First-principles data

r²SCAN predicts that Cr3Si-type NiV₃ has a density of states N(E) averaged over approximately E_F ± 0.4 eV of 1.267 states/eV per atom. HSE gives FeBaO₃ in Pm-3m, cubic (-2.25% biaxial strain in the (001) plane) a magnetic moment of 0.80 Bohr magnetons per atom. Experiment gives unstrained FeBaO3 (cubic perovskite, Pm-3m) a saturation moment per atom of 0.7 μB (powder, in a saturating field, magnetisation). r²SCAN predicts that ordered MgS₀.₆Se₀.₂Te₀.₂ in Imm2, orthorhombic (at 0.5 GPa) has a lattice parameter a of 4.164 Å, a b-axis lattice constant of 4.165 Å, a cell length c of 28.96 Å, a D_calc of 2.806 g cm⁻³, an average nearest-neighbor distance of 2.505 Å and a shortest Te nearest-neighbour distance of 2.728 Å. r²SCAN predicts that Co₄Ca₂B₄ON in Cmmm, orthorhombic has a lattice parameter a of 4.879 Å, a b-axis lattice constant of 10.32 Å, a cell length c of 4.878 Å, a D_calc of 5.263 g cm⁻³, an average nearest-neighbor distance of 1.828 Å and a shortest O nearest-neighbour distance of 1.563 Å. HSE predicts that α-SnWO₄ (remark: doubtful: two programs disagree under PBEsol) has a computed minimum direct band gap of 2.416 eV. Experimentally, SnWO4 (β, P213) has a band gap of 2.7 eV (approximate). r²SCAN predicts that RuMnHf₂ in Fm-3m, cubic has a lowest q = 0 optical phonon frequency ν_opt (minus sign if imaginary) of 160.1 cm^-1. PET-OMAD-S (machine-learned potential) gives In₂Cu₃ in C2/m, monoclinic (remark: doubtful: it relaxed to a cell whose proportions differ from the given one's by over 8%) a compression modulus of 79 GPa. GGA-PBEsol predicts that TiRh2Cu in P4/mmm has a bulk resistivity at room temperature of 30.5 uOhm cm.